DFT results

[harmonic phonons (r2SCAN, with PBEsol+U's Born charges)] triclinic Al7InMn3SrTe16 [P1]: lowest optical phonon at Γ (negative if imaginary) by r2SCAN = 31 cm⁻¹, highest phonon at Γ without the LO shift by r2SCAN = 349 cm⁻¹, lowest phonon among the waves that double the cell (negative if imaginary) by r2SCAN = 12 cm⁻¹, most imaginary phonon (negative, or 0 if there is none) by r2SCAN = 0 cm⁻¹, top of the phonon spectrum by r2SCAN = 363 cm⁻¹, mean phonon frequency by r2SCAN = 147 cm⁻¹
[r2SCAN+rVV10, harmonic] hexagonal ThCa2F6 [P63/mmc]: lowest optical phonon at Γ (negative if imaginary) by r2SCAN = 40 cm⁻¹, highest phonon at Γ without the LO shift by r2SCAN = 493 cm⁻¹, lowest phonon among the waves that double the cell (negative if imaginary) by r2SCAN = 24 cm⁻¹, most imaginary phonon (negative, or 0 if there is none) by r2SCAN = 0 cm⁻¹, top of the phonon spectrum by r2SCAN = 493 cm⁻¹, mean phonon frequency by r2SCAN = 239 cm⁻¹
[r2SCAN+rVV10, harmonic] cubic MoSeCl [F-43m]: lowest optical phonon at Γ (negative if imaginary) by r2SCAN = 79 cm⁻¹, highest phonon at Γ without the LO shift by r2SCAN = 359 cm⁻¹, lowest phonon among the waves that double the cell (negative if imaginary) by r2SCAN = 59 cm⁻¹, most imaginary phonon (negative, or 0 if there is none) by r2SCAN = 0 cm⁻¹, top of the phonon spectrum by r2SCAN = 365 cm⁻¹, mean phonon frequency by r2SCAN = 209 cm⁻¹
[r2SCAN, harmonic] TiTaC2 [I41/amd]: lowest optical phonon at Γ (negative if imaginary) by r2SCAN = 162 cm⁻¹, highest phonon at Γ without the LO shift by r2SCAN = 641 cm⁻¹, lowest phonon among the waves that double the cell (negative if imaginary) by r2SCAN = 108 cm⁻¹, most imaginary phonon (negative, or 0 if there is none) by r2SCAN = 0 cm⁻¹, top of the phonon spectrum by r2SCAN = 756 cm⁻¹, mean phonon frequency by r2SCAN = 407 cm⁻¹
[r2SCAN, harmonic] monoclinic Zn6Sr5NaO12 [P21]: lowest optical phonon at Γ (negative if imaginary) by r2SCAN = 36 cm⁻¹, highest phonon at Γ without the LO shift by r2SCAN = 641 cm⁻¹, lowest phonon among the waves that double the cell (negative if imaginary) by r2SCAN = 24 cm⁻¹, most imaginary phonon (negative, or 0 if there is none) by r2SCAN = 0 cm⁻¹, top of the phonon spectrum by r2SCAN = 641 cm⁻¹, mean phonon frequency by r2SCAN = 262 cm⁻¹
[r2SCAN, harmonic] Pu2C3-type lanthanum sesquicarbide: lowest optical phonon at Γ (negative if imaginary) by r2SCAN = -104 cm⁻¹, highest phonon at Γ without the LO shift by r2SCAN = 1473 cm⁻¹, lowest phonon among the waves that double the cell (negative if imaginary) by r2SCAN = -121 cm⁻¹, most imaginary phonon (negative, or 0 if there is none) by r2SCAN = -121 cm⁻¹, top of the phonon spectrum by r2SCAN = 1473 cm⁻¹
[r2SCAN, harmonic] orthorhombic platinum silicide [P212121]: lowest optical phonon at Γ (negative if imaginary) by r2SCAN = 42 cm⁻¹, highest phonon at Γ without the LO shift by r2SCAN = 414 cm⁻¹, lowest phonon among the waves that double the cell (negative if imaginary) by r2SCAN = 39 cm⁻¹, most imaginary phonon (negative, or 0 if there is none) by r2SCAN = 0 cm⁻¹, top of the phonon spectrum by r2SCAN = 424 cm⁻¹, mean phonon frequency by r2SCAN = 209 cm⁻¹
[r2SCAN, harmonic] pyrite-type zinc disulfide: lowest optical phonon at Γ (negative if imaginary) by r2SCAN = 77 cm⁻¹, highest phonon at Γ without the LO shift by r2SCAN = 502 cm⁻¹, lowest phonon among the waves that double the cell (negative if imaginary) by r2SCAN = 71 cm⁻¹, most imaginary phonon (negative, or 0 if there is none) by r2SCAN = 0 cm⁻¹, top of the phonon spectrum by r2SCAN = 502 cm⁻¹, mean phonon frequency by r2SCAN = 214 cm⁻¹
[r2SCAN, harmonic] LuAP perovskite: lowest optical phonon at Γ (negative if imaginary) by r2SCAN = 97 cm⁻¹, highest phonon at Γ without the LO shift by r2SCAN = 728 cm⁻¹, lowest phonon among the waves that double the cell (negative if imaginary) by r2SCAN = 82 cm⁻¹, most imaginary phonon (negative, or 0 if there is none) by r2SCAN = 0 cm⁻¹, top of the phonon spectrum by r2SCAN = 758 cm⁻¹, mean phonon frequency by r2SCAN = 402 cm⁻¹
[r2SCAN, harmonic] Fe2VAl [R3m]: lowest optical phonon at Γ (negative if imaginary) by r2SCAN = 95 cm⁻¹, highest phonon at Γ without the LO shift by r2SCAN = 418 cm⁻¹, lowest phonon among the waves that double the cell (negative if imaginary) by r2SCAN = 48 cm⁻¹, most imaginary phonon (negative, or 0 if there is none) by r2SCAN = 0 cm⁻¹, top of the phonon spectrum by r2SCAN = 442 cm⁻¹, mean phonon frequency by r2SCAN = 289 cm⁻¹
[r2SCAN, harmonic] Ag2MoO4 [Fd-3m]: lowest optical phonon at Γ (negative if imaginary) by r2SCAN = 58 cm⁻¹, highest phonon at Γ without the LO shift by r2SCAN = 866 cm⁻¹, lowest phonon among the waves that double the cell (negative if imaginary) by r2SCAN = 19 cm⁻¹, most imaginary phonon (negative, or 0 if there is none) by r2SCAN = 0 cm⁻¹, top of the phonon spectrum by r2SCAN = 866 cm⁻¹, mean phonon frequency by r2SCAN = 282 cm⁻¹ [measured: highest zone-centre phonon = 872 cm⁻¹ (powder, 295 K, micro-Raman)]
[r2SCAN, harmonic] monoclinic Zn5Ta17 [P2/m]: lowest optical phonon at Γ (negative if imaginary) by r2SCAN = 19 cm⁻¹, highest phonon at Γ without the LO shift by r2SCAN = 205 cm⁻¹, lowest phonon among the waves that double the cell (negative if imaginary) by r2SCAN = 10 cm⁻¹, most imaginary phonon (negative, or 0 if there is none) by r2SCAN = 0 cm⁻¹, top of the phonon spectrum by r2SCAN = 208 cm⁻¹, mean phonon frequency by r2SCAN = 126 cm⁻¹
[r2SCAN, harmonic] rhombohedral CoFe3Sc2 [R-3m]: lowest optical phonon at Γ (negative if imaginary) by r2SCAN = 179 cm⁻¹, highest phonon at Γ without the LO shift by r2SCAN = 324 cm⁻¹, lowest phonon among the waves that double the cell (negative if imaginary) by r2SCAN = 125 cm⁻¹, most imaginary phonon (negative, or 0 if there is none) by r2SCAN = 0 cm⁻¹, top of the phonon spectrum by r2SCAN = 324 cm⁻¹, mean phonon frequency by r2SCAN = 210 cm⁻¹
[r2SCAN+rVV10, harmonic] monoclinic Ti6Sc13RbS32 [P2/m]: lowest optical phonon at Γ (negative if imaginary) by r2SCAN = 51 cm⁻¹, highest phonon at Γ without the LO shift by r2SCAN = 410 cm⁻¹, lowest phonon among the waves that double the cell (negative if imaginary) by r2SCAN = 11 cm⁻¹, most imaginary phonon (negative, or 0 if there is none) by r2SCAN = 0 cm⁻¹, top of the phonon spectrum by r2SCAN = 412 cm⁻¹, mean phonon frequency by r2SCAN = 231 cm⁻¹
[r2SCAN, harmonic] Y3BiO7 [Cmcm]: lowest optical phonon at Γ (negative if imaginary) by r2SCAN = 73 cm⁻¹, highest phonon at Γ without the LO shift by r2SCAN = 720 cm⁻¹, lowest phonon among the waves that double the cell (negative if imaginary) by r2SCAN = 61 cm⁻¹, most imaginary phonon (negative, or 0 if there is none) by r2SCAN = 0 cm⁻¹, top of the phonon spectrum by r2SCAN = 720 cm⁻¹, mean phonon frequency by r2SCAN = 318 cm⁻¹
[r2SCAN, harmonic] wurtzite aluminum antimonide: lowest optical phonon at Γ (negative if imaginary) by r2SCAN = 51 cm⁻¹, highest phonon at Γ without the LO shift by r2SCAN = 325 cm⁻¹, lowest phonon among the waves that double the cell (negative if imaginary) by r2SCAN = 44 cm⁻¹, most imaginary phonon (negative, or 0 if there is none) by r2SCAN = 0 cm⁻¹, top of the phonon spectrum by r2SCAN = 335 cm⁻¹, mean phonon frequency by r2SCAN = 198 cm⁻¹ [measured: AlSb (F-43m): highest zone-centre phonon = 319 cm⁻¹ (infrared reststrahlen reflectivity)]